First-principles data

RhMoV6 [No. 65]
functional: r²SCAN+SOC
volume per atom: 13.5 Å3/atom

Pd2W [No. 71]
functional: LDA
volume per atom: 14.3 Å3/atom

Hg2Mg2Se3Te [No. 156]
functional: LDA
volume per atom: 28.2 Å3/atom

L12 Pd3Pt
functional: r2SCAN
volume per atom: 15.0 Å3/atom

La4Ba3O9 [No. 146]
functional: PBEsol
volume per atom: 19.2 Å3/atom

Cu2YLaO6 [No. 155]
functional: HSE06
volume per atom: 11.0 Å3/atom

Ag2InAu [No. 99]
functional: PBEsol
volume per atom: 18.2 Å3/atom

Mg2Hg2ZnS5 [Cm]
functional: BLYP+D3(BJ)
volume per atom: 22.9 Å3/atom

Cs2CdHgSb2 [P-6m2]
functional: mBEEF
volume per atom: 41.5 Å3/atom

ordered Sc0.875Al0.125N [No. 139]
functional: PBEsol
volume per atom: 10.8 Å3/atom

InPt5 [No. 189], ε_biax = +1.6% in the (0001) plane
functional: mBEEF
volume per atom: 15.6 Å3/atom

Tl2NaKO2 [No. 8]
functional: r2SCAN
volume per atom: 22.0 Å3/atom

Mg2Sr3BaAs4 [No. 8], under uniaxial strain of +0.75% in the [001] direction
functional: r2SCAN
volume per atom: 30.0 Å3/atom

MgNaAsO4 [No. 82], P = 20 GPa
functional: LDA
volume per atom: 10.7 Å3/atom

Li2O [No. 136]
functional: PET-OMat-S (machine-learned potential)
volume per atom: 9.6 Å3/atom
experiment: Li2O (Fm-3m): volume 8.18 Å³/atom (diffraction)

Sr2CuO3 [Immm]
functional: PBEsol
volume per atom: 14.2 Å3/atom
experiment: volume 14.54 Å³/atom (diffraction)

ordered Zr0.5Ti0.5Se2 [No. 2]
functional: HSE06
volume per atom: 22.6 Å3/atom
experiment: Zr0.5Ti0.5Se2 (P2/m): volume 23.13 Å³/atom (diffraction)

AgPtNb6 [No. 200]
functional: r2SCAN
volume per atom: 17.5 Å3/atom

cubic ZrMnF6, ε_biax = -1% in the (001) plane
functional: PBEsol
volume per atom: 17.0 Å3/atom

rhombohedral NbKO3
functional: optPBE-vdW
volume per atom: 13.4 Å3/atom
experiment: NbKO3 (P4mm): volume 12.98 Å³/atom (diffraction)

HfHgCl6 [No. 148]
functional: r2SCAN
volume per atom: 25.7 Å3/atom

Cd2MgSe3 [No. 36], ε_biax = -2% in the (001) plane
functional: PET-OMAD-S (machine-learned potential)
volume per atom: 26.9 Å3/atom

AlTi4Mg3 [No. 123]
functional: HISS
volume per atom: 17.8 Å3/atom

ZnRbAs [No. 187]
functional: LDA
volume per atom: 26.8 Å3/atom

Ba3Ti2S7 [I4/mmm]
functional: PBEsol
volume per atom: 23.3 Å3/atom

Zn3La2 [No. 164]
functional: r2SCAN
volume per atom: 23.4 Å3/atom

BiMgBaH [No. 156]
functional: r²SCAN-L
volume per atom: 26.6 Å3/atom

VNb2TaN4 [No. 25]
functional: PET-OMAD-S (machine-learned potential)
volume per atom: 10.1 Å3/atom

PtCd2BaSi [No. 107]
functional: PET-OMAD-S (machine-learned potential)
volume per atom: 22.9 Å3/atom

BaRbSbCl6 [No. 149]
functional: r2SCAN
volume per atom: 37.4 Å3/atom

GaCd2LiS4 [No. 121], ε_biax = +3% in the (001) plane
functional: HSE06
volume per atom: 23.2 Å3/atom

4H-SnS2, ε_biax = +1.5% in the (0001) plane
functional: rev-vdW-DF2
volume per atom: 23.4 Å3/atom